Calculated properties

GGA-PBEsol run on tetragonal ordered Hf₀.₇₅Zr₀.₂₅Se₂ (space group P4̄2m, no. 111) (remark: doubtful) finished: directionally averaged hole effective mass (harmonic mean) = 0.741 mₑ
PET-MAD-S 1.6 (machine-learned potential) run on tetragonal ordered Na₀.₅Li₀.₅Br (space group P4/mmm, no. 123) finished: K_0 = 24 GPa
DFT-LDA run on tetragonal ordered Mg₀.₅Zn₀.₅O (space group P4̄m2, no. 115) finished: calculated band gap = 1.8 eV; vs measured: Mg0.5Zn0.5O (alloy, P63mc): band gap = 4.5 eV (film)
GFN1-xTB (tight binding) run on trigonal AlAsInP (space group P3m1, no. 156), ε_biax = +0.5% in the (0001) plane finished: E_strain = 0.363 meV/atom, direction-averaged in-plane stress σ_ip (positive for tension) = 0.632 GPa
GGA-PBE run on orthorhombic HfO₂ (hafnia) (space group Pca2₁, no. 29), [100], [010] shear strain component = +1.5% finished: directionally averaged hole effective mass (harmonic mean) = 1.957 mₑ
SevenNet-l3i5 (machine-learned potential) run on Ti2HfCN2 (space group I4/mmm) finished: mean atomic volume = 11 Å³ per atom
GGA-PBEsol run on cubic CuNi₃ (space group Pm3̄m, no. 221) finished: ρ = 9.394 g/cm³, average nearest-neighbour interatomic distance = 2.465 Å, a-axis lattice constant = 3.486 Å, mean distance between the copper site and the 12 closest atoms = 2.465 Å
GGA-PBEsol run on monoclinic CaO₆PbTiZr (space group Pm, no. 6) finished: a-axis lattice constant = 4.305 Å, unit cell dimension b = 3.929 Å, c-axis length = 7.871 Å, ρ = 6.017 g/cm³, average nearest-neighbour interatomic distance = 2.012 Å